Calculated properties

At the LDA level, SrTl (Pm-3m) shows a density of electronic states g(E) within roughly 0.2 eV on either side of the Fermi level of 0.546 states/eV per atom and an average electron speed at the Fermi level of 7.781 10⁵ m/s. At the optPBE-vdW level, MgCaGe2P4 (I-4) shows a formation enthalpy of -0.42 eV atom⁻¹. According to PBEsol, Sr3GaPO3 (P63/mmc) has a computed minimum direct band gap of 0.709 eV. According to PBEsol, ordered Cs2Se0.5S2.5 (Cm) has a transverse sound velocity vt of the polycrystalline aggregate of 1.374 km/s and an elastic-constant Debye temperature TD of 141.7 K. At the PET-MAD-S 1.6+D3(BJ) (machine-learned potential) level, K2AlH5 (P4/mmm) shows a lowest optical phonon frequency at Γ (imaginary shown as negative) of 110.0 1/cm. According to PBEsol, ThO2 (Fm-3m) (-1.5% uniaxial strain along [111]) has a lowest optical phonon frequency at Γ (imaginary shown as negative) of 282.2 1/cm, an average κL at 300 K of 18.48 W/m·K, an in-plane (⊥ c) lattice thermal conductivity at 300 K of 18.07 W/m·K, a c-axis κ_lat at 300 K of 19.29 W/m·K and a mean phonon thermal conductivity κph at 300 K, excluding phonon-isotope scattering of 18.50 W/m·K. In experiments on unstrained ThO2 (Fm-3m), the thermal conductivity is 13 W/(m K) (300 K) and the thermal conductivity is 10 W/(m K). According to r2SCAN, YBi3O4Se2 (Amm2) (biaxial ε∥ = -1%, (001) plane) has a first-shell Se bond distance (max.) of 3.832 angstrom and an out-of-plane strain normal to (001) of 0.729 %. According to PET-MAD-S 1.6 (machine-learned potential), Ag2ZnGeS4 (I-42m) has a volume of 21.4 Å³/atom. At the MS-B86bl level, CuGeF6 (P-1) (-1% biaxial strain in the (001) plane) shows a maximum atom-resolved spin moment of 0.807 Bohr magnetons. According to PBEsol, Pt7Al (Fm-3m) (lattice parameters set to Ir7Al values) has a ρ(300 K) of 10.4 μΩ-cm. According to rMGGAC, HfS3 (P21/m) ([100] axis strained by +3%, remaining dimensions unchanged) has a computed minimum direct band gap of 1.706 eV. In experiments on HfS3 (monoclinic ZrSe3-type, P21/m), the smallest direct gap is 2.3 eV (nanostructure, UV-vis-NIR absorption). At the PET-MAD-S 1.6 (machine-learned potential) level, Sc4Au4CuAg3 (I4mm) shows a volume of 18.1 Å³/atom. According to HSE06, C16 NiZr2 has a volume of 18.2 Å³/atom. As measured, it has a volume of 18.47 Å³/atom (diffraction). According to r2SCAN+D3(BJ), Fr2CuAgTiTe4 (C222) has an electron band mass of 0.91 m_0. At the MS1 level, CuC2N3 (Cmcm) shows an electron band mass of 0.38 m_0. According to PBEsol, Pd3Pt3Ag2 (P2/m) has a volume of 15.1 Å³/atom. At the vdW-DF level, Hf2ZrSnSe2S6 (Cm) (remark: doubtful: it includes the strain energy of another functional's geometry) shows a formation enthalpy of -1.35 eV atom⁻¹. At the PBEsol level, Ca10CuAg (I4/mmm) (biaxial ε∥ = +1.2%, (110) plane) shows a volume of 34.7 Å³/atom. According to PET-OMat-S+D3(BJ) (machine-learned potential), Cd6S5Se (C222) has a volume of 25.7 Å³/atom. According to r2SCAN, TiPtNiAl (F-43m) has a density of electronic states g(E) within roughly 0.2 eV on either side of the Fermi level of 0.793 states/eV per atom, an average electron speed at the Fermi level of 3.165 10⁵ m/s, an intraband plasma frequency ωp (isotropic average) of 3.979 eV and a directionally averaged resistivity–mean free path product of 10.45 10⁻¹⁶ Ω m². According to r2SCAN, NaLiTa2S4 (P-3m1) ((0001) in-plane biaxial strain of -1.5%, no out-of-plane cell relaxation) has an E(ε) − E(0) of 6.236 meV atom⁻¹ and a direction-averaged in-plane stress σip (positive for tension) of -4.131 GPa. At the r2SCAN+D3(BJ) level, HfSnSe4 (Cm) shows an a-axis length of 6.556 angstrom, a lattice constant b of 3.791 angstrom, a c-axis length of 12.55 angstrom, a density ρ of 6.528 g cm⁻³, a ⟨dNN⟩ of 2.686 angstrom and an avg. distance from Se to its 3 NNs of 2.688 angstrom. At the PBEsol+D3(BJ) level, ZnHgS2 (Pmn21) (+1.5% biaxial strain in the (001) plane) shows a computed minimum direct band gap of 0.449 eV. According to PBEsol, BaCaBiSbO6 (R3) (remark: doubtful) has a directionally averaged hole effective mass (harmonic mean) of 1.447 m_0. According to PET-OMat-S+D3(BJ) (machine-learned potential), BeCd2Se3 (P3m1) (remark: without LO-TO splitting) has an ω_max(Γ) of 542 1/cm. At the r2SCAN level, TaV5 (P-3m1) shows a density ρ of 8.550 g cm⁻³, a ⟨dNN⟩ of 2.578 angstrom, an a-axis length of 4.297 angstrom, a c-axis length of 5.291 angstrom and a Ta-site bond length averaged over the 8 nearest neighbours of 2.656 angstrom. According to r2SCAN, In2Si2S3O3 (P1) (uniaxial strain ε = +2% along [001]) has a volume of 17.4 Å³/atom. At the DD-RSH-CAM level, GaAsS4 (I-4) shows a computed electronic band gap of 3.50 eV. According to PET-OMat-S (machine-learned potential), Ir2CuNiAl4 (C222) (remark: without LO-TO splitting) has an ω_max(Γ) of 495 1/cm. According to PBEsol, Mo4RuAlN2 (P-6m2) (remark: without LO-TO splitting) has an ω_max(Γ) of 637 1/cm. At the MACE-MPA-0 (machine-learned potential) level, CaIrCuSi2 (I-4m2) shows a volume of 16.7 Å³/atom. At the OFR2 level, PtIr2 (P-3m1) shows a density of electronic states g(E) within roughly 0.2 eV on either side of the Fermi level of 1.158 states/eV per atom and an average electron speed at the Fermi level of 4.792 10⁵ m/s.